Calculated properties

| compound | space group | case | theory | remark | result | experiment |
|---|---|---|---|---|---|---|
| Hf2ZrAlC4 | Pmmm, No. 47 | - | SevenNet-l3i5 (machine-learned potential) | - | min. optical phonon freq. at Γ (imag. as negative) 106.6 cm^-1 | - |
| ScAgSe2 | C2/m, No. 12 | - | PBEsol on HSE06 bands with spin–orbit coupling | - | μ_n (⊥ c, T = 300 K) 45.26 cm2/V·s; electron mobility μ_e in the c direction at 300 K 29.96 cm2/V·s; isotropically averaged hole mobility (T = 300 K) 156.4 cm2/V·s; basal-plane hole mobility at 300 K 179.5 cm2/V·s; 300 K hole mobility along the crystallographic c axis 110.2 cm2/V·s | - |
| BCl | P4_2/nmc, No. 137 | external pressure of 0.5 GPa | PET-OMat-S+D3(BJ) (machine-learned potential) | without LO-TO splitting | top zone-centre optical mode 1377 cm^-1 | BCl (P42/nmc) at ambient pressure: highest zone-centre phonon = 1302 cm⁻¹ (Raman and infrared spectroscopy) |
| YSc5N6 | P-3m1, No. 164 | - | DFT-PBEsol | - | average DOS within approximately ±0.4 eV of the Fermi level 0.043 states/eV per atom; Voigt–Reuss–Hill shear modulus 155.3 GPa; Young's modulus (Voigt–Reuss–Hill average) 371.5 GPa; single-crystal elastic constant C11 408.6 GPa; single-crystal elastic constant C12 101.6 GPa; single-crystal elastic constant C13 98.00 GPa | - |
| Cs2ZrCl6 | P-3m1, No. 164 | - | DFT-r2SCAN | - | cell volume per atom 31.4 A^3/atom | Cs2ZrCl6 (Fm-3m): volume = 31.50 Å³/atom (diffraction) |
| Li2ScBO4 | I-4, No. 82 | - | SevenNet-0 (machine-learned potential) | - | cell volume per atom 10.1 A^3/atom | - |
| Nb6Pt3Cu2Ni | C2/m, No. 12 | - | DFT-PBEsol | - | E_f -0.35 eV/atom | - |
| CsKScInCl6 | R3, No. 146 | - | r²SCAN+D3(BJ) | - | mean electronic dielectric constant ε_∞ 3.148; long-wavelength refractive index n_∞ averaged over polarisation directions 1.774; optical anisotropy Δn (n_e − n_o) -0.027 | - |
| LiZn2ScSe4 | I-42m | - | DFT-PBEsol | - | min. optical phonon freq. at Γ (imag. as negative) 62.77 cm^-1; mean electronic dielectric constant ε_∞ 6.429; long-wavelength refractive index n_∞ averaged over polarisation directions 2.535; optical anisotropy Δn (n_e − n_o) 0.075 | - |
| RbAuO2 | C2/m | - | PBEsol+D3(BJ) | - | calculated VBM–CBM gap 1.00 eV | - |
| KNaLi2Se2 | P4mm | - | DFT-r2SCAN | - | E_onset (α = 10 μm⁻¹) 4.003 eV; reflectance at 589 nm 13.27 %; index of refraction n for 589 nm light 2.146; optical constant k at λ = 589 nm 0.000; index of refraction n for 193 nm light 2.314; optical constant k at λ = 193 nm 1.238 | - |
| InGa4P3Sb2 | R3m, No. 160 | -1.5% isotropic strain within the (0001) plane | DFT-r2SCAN | - | min. optical phonon freq. at Γ (imag. as negative) 38.74 cm^-1 | - |
| BaSbO3 | P-1, No. 2 | - | SevenNet-l3i5 (machine-learned potential) | - | Debye temperature from elastic constants 324.3 K | - |
| ZrVI6 | P-31m | - | HSE06+SOC | not the ground state | calculated VBM–CBM gap 1.57 eV | - |
| Mg2Pb2SnS5 | R3m | +1.2% uniaxial strain along [0001] | DFT-HSE06 | - | calculated VBM–CBM gap 0.69 eV | - |
| Sr2CaSe3 | P-3m1 | - | DFT (LDA) | - | calculated minimum direct band gap 2.708 eV | - |
| Ga4PAsSb2 | R3m, No. 160 | external pressure of 3 GPa | MS-PBEl | - | average DOS within approximately ±0.2 eV of the Fermi level 0.022 states/eV per atom | - |
| CaAg2Te2 | P-3m1, No. 164 | - | DFT-PBEsol | doubtful | static dielectric constant 15.4 | - |
| K2InGaS4 | I-4, No. 82 | - | DFT-r2SCAN | - | min. optical phonon freq. at Γ (imag. as negative) 59.17 cm^-1 | - |
| Ba2Rh2Si5Ge | Amm2, No. 38 | - | DFT-r2SCAN | - | average DOS within approximately ±0.4 eV of the Fermi level 0.384 states/eV per atom; largest normal-mode wavenumber at the simulation cell's Brillouin-zone center 339.2 cm^-1; formation energy referenced to the I4mm phases of BaRhGe3 and BaRhSi3 -9.451 meV atom⁻¹ | - |
| Mg3SnTe4 | R-3m, No. 166 | - | HSEsol | - | calculated VBM–CBM gap 0.23 eV | - |
| magnesite (MgCO3) | R-3c, No. 167 | uniaxial strain ε = -1.5% along [1-100] | vdW-DF3-opt2 | - | calculated minimum direct band gap 5.665 eV | - |
| ZrRu4Al3 | P4/mmm, No. 123 | - | r²SCAN+rVV10 | - | average DOS within approximately ±0.2 eV of the Fermi level 0.689 states/eV per atom | - |
| LaYNi4In2 | P-6m2, No. 187 | - | DFT-HSE06 | - | single-crystal elastic constant C33 103.2 GPa; single-crystal elastic constant C44 28.93 GPa; ν (Hill average) 0.326; speed of sound (longitudinal, polycrystalline) 4.039 km s⁻¹; transverse sound velocity v_t of the polycrystalline aggregate 2.052 km s⁻¹; Debye temperature from elastic constants 257.6 K | - |
| ScBiO3 | Cc, No. 9 | -1.5% isotropic strain within the (001) plane | DFT-r2SCAN | - | min. optical phonon freq. at Γ (imag. as negative) 48.88 cm^-1 | - |
| SrCa2Al2As4 | C2/m, No. 12 | - | DFT-r2SCAN | doubtful | hole effective mass m_h* harmonically averaged over directions 0.573 m_e | - |
| W5Ru3 | Pm, No. 6 | - | DFT-PBEsol | - | E_f 0.14 eV/atom | - |
| W3Rh5 | Amm2, No. 38 | - | MACE-MPA-0 (machine-learned potential) | - | Voigt–Reuss–Hill shear modulus 141.1 GPa; Young's modulus (Voigt–Reuss–Hill average) 368.7 GPa; largest normal-mode wavenumber at the simulation cell's Brillouin-zone center 216.8 cm^-1; ν (Hill average) 0.306; speed of sound (longitudinal, polycrystalline) 5.783 km s⁻¹; transverse sound velocity v_t of the polycrystalline aggregate 3.055 km s⁻¹ | - |
| ZrGeO4 | Cmmm | - | TASK | - | calculated VBM–CBM gap 2.70 eV | - |
| Li2MgTiSe4 | I-4, No. 82 | - | DFT-PBEsol | - | cell volume per atom 24.4 A^3/atom | - |
| BaSrTa2O6 | P4/mmm, No. 123 | - | DFT (LDA) | - | cell volume per atom 13.0 A^3/atom | - |
| ZrSn2S3Se3 | P3m1 | - | DFT (LDA) | - | cell volume per atom 23.0 A^3/atom | - |